First-principles data

Within HSE06 hybrid DFT, Mg3ZnO4 [Pm-3m] (+2% biaxial strain in the (001) plane, other dimensions held) is found to have a calculated smallest direct gap of 4.780 eV.
Within HSE06 hybrid DFT, CsLiZnO2 [#119] is found to have a calculated smallest direct gap of 4.178 eV.
Within HSE06+D3(BJ), ordered In0.75Ga0.25Se0.5S0.5 [#160] (+1.5% uniaxial deformation along [11-20]) is found to have a calculated smallest direct gap of 1.382 eV, an energy relative to the unstrained cell of 1.299 meV/atom and a uniaxial stress, positive in tension of 1.076 GPa.
Within M08-HX, otavite (cadmium(II) carbonate) [#167] (under an applied pressure of 6 GPa) is found to have a calculated smallest direct gap of 9.077 eV.
Within HSE06 hybrid DFT, LuScSi2O7 [#5] is found to have a calculated smallest direct gap of 6.708 eV.
Within PBE0, RbKNaAs [#216] is found to have a calculated smallest direct gap of 1.788 eV.
In5P2As3 [Cm] (at 1.5 GPa) was studied in HSE06 hybrid DFT, where its calculated smallest direct gap equals 0.894 eV. In the lab, In5P2As3 (alloy, F-43m) shows a band gap of 0.79 eV (film, 77 K, photoluminescence).
SrLaKSSe2 [Cmcm] was studied in HISS+SOC, where its calculated smallest direct gap equals 3.402 eV.
Ga4B2PSb5 [#156] was studied in HSE06 hybrid DFT, where its calculated smallest direct gap equals 0.303 eV and its hole mass (harmonic mean over directions) equals 0.135 m_e.
ScTiNO2 [#24] was studied in rVV10, where its calculated smallest direct gap equals 1.636 eV.
WSe2 (tungsten(IV) selenide) [#160] (in the unit cell of WS2) was studied in DFT-LDA, where its calculated smallest direct gap equals 1.509 eV. In the lab, unstrained WSe2 (2H, P63/mmc) shows a smallest direct gap of 1.73 eV.
ordered AlP0.5As0.5 [#156] (in the unit cell of Ga2PAs) was studied in HISS, where its calculated smallest direct gap equals 3.185 eV.
Within r2SCAN0, AgAlTe2 (silver aluminum ditelluride) [#84] is found to have a calculated smallest direct gap of 3.902 eV. When AgAlTe2 (I-42d) is measured, the band gap is 2.27 eV.
ScInAl2O6 [#164] (under an applied pressure of 12 GPa) was studied in rMS-RPBEl, where its calculated smallest direct gap equals 3.724 eV.
CaTiO3 (calcium titanium trioxide) [#74] was studied in r2SCAN50+SOC, where its calculated smallest direct gap equals 7.260 eV. Experimentally, CaTiO3 (orthorhombic perovskite, Pnma) has a smallest direct gap of 3.5 eV (Gamma-Gamma, approximate).
ordered Hg0.75Zn0.25Se0.25Te0.75 [#25] was studied in HSE06 hybrid DFT, where its calculated smallest direct gap equals 0.305 eV.